{"compound": "ZrVSi2", "space_group": "Pmmm", "system": "on the lattice of TiVSi2", "method": "PET-MAD-S 1.6 (machine-learned potential)", "remark": "without LO-TO splitting", "top zone-centre optical mode [1/cm]": 492}
{"compound": "ZnZrO2Se", "space_group": "P4/mmm", "method": "DFT-LDA", "DOS within ~0.2 eV of EF [states/eV per atom]": 0.261}
{"compound": "Ti3MoN4", "space_group": "Cmmm", "method": "PET-OMat-S (machine-learned potential)", "formation energy per atom [eV/atom]": -1.4}
{"compound": "HTlO2", "space_group": "Pa-3", "method": "GGA-PBEsol", "polycrystalline longitudinal sound velocity [km s⁻¹]": 4.531, "vt (polycrystal) [km s⁻¹]": 2.132, "elastic-constant Debye temperature TD [K]": 325.9}
{"compound": "Ta2O5", "space_group": "Pmmn", "method": "GGA-PBEsol", "hole conductivity effective mass (directional harmonic mean) [m_0]": 2.141}
{"compound": "epsilon-HfH2", "space_group": "I4/mmm", "method": "DFT-LDA", "single-crystal elastic constant C13 [GPa]": 137.4, "single-crystal elastic constant C33 [GPa]": 189.0, "single-crystal elastic constant C44 [GPa]": 44.01, "Hill-averaged Poisson ratio": 0.398, "polycrystalline longitudinal sound velocity [km s⁻¹]": 4.223, "vt (polycrystal) [km s⁻¹]": 1.737}
{"compound": "ordered W0.75Mo0.25S2", "space_group": "Imm2", "system": "ε_biax = +0.8% in the (010) plane", "method": "DFT-LDA", "theoretical band gap [eV]": 0.8, "experiment": "W0.75Mo0.25S2 (alloy, P63/mmc): optical gap 1.9 eV (1 layer, reflectance contrast at room temperature)"}
{"compound": "Y2Sc5N7 (yttrium scandium nitride)", "space_group": "Immm", "method": "MACE-MPA-0 (machine-learned potential)", "lowest zone-center optical phonon frequency (negative if imaginary) [1/cm]": 113.4}
{"compound": "Mg2ZnCl6 (magnesium zinc chloride)", "space_group": "C2/m", "method": "r2SCAN+D3(BJ)", "remark": "doubtful: it includes the strain energy of another functional's geometry", "formation energy per atom [eV/atom]": -1.9}
{"compound": "CsCl-type LaZn", "space_group": "Pm-3m", "method": "GGA-PBE", "unit cell dimension a [Å]": 3.763, "density [g/cm3]": 6.364, "average nearest-neighbor distance [Å]": 3.259, "experiment": "a = 3.758 Å (cubic)"}
{"compound": "monoclinic HfO2", "space_group": "P21/c", "method": "MACE-MPA-0+D3(BJ) (machine-learned potential)", "cell volume per atom [Å3/atom]": 12, "experiment": "volume 11.53 Å³/atom (diffraction)"}
{"compound": "ZrSnS4 (zirconium tin sulfide)", "space_group": "P2/m", "method": "PBE+D3(BJ)", "remark": "without LO-TO splitting", "top zone-centre optical mode [1/cm]": 329}
{"compound": "CrB-type YbSi", "method": "r2SCAN+D4", "remark": "4f levels left out", "theoretical band gap [eV]": 0.0}
{"compound": "Sb2Se2Te", "space_group": "R3m", "system": "ε_biax = -1% in the (0001) plane", "method": "PET-MAD-S 1.6+D3(BJ) (machine-learned potential)", "strain energy per atom [meV/atom]": 1.297, "mean in-plane stress (negative in compression) [GPa]": -0.728}
{"compound": "Si2CGe", "space_group": "P3m1", "method": "GGA-PBEsol", "cell volume per atom [Å3/atom]": 15}
{"compound": "TaNb2WCo8 intermetallic", "space_group": "R3m", "system": "without spin polarization", "method": "LAK", "DOS within ~0.4 eV of EF [states/eV per atom]": 1.404}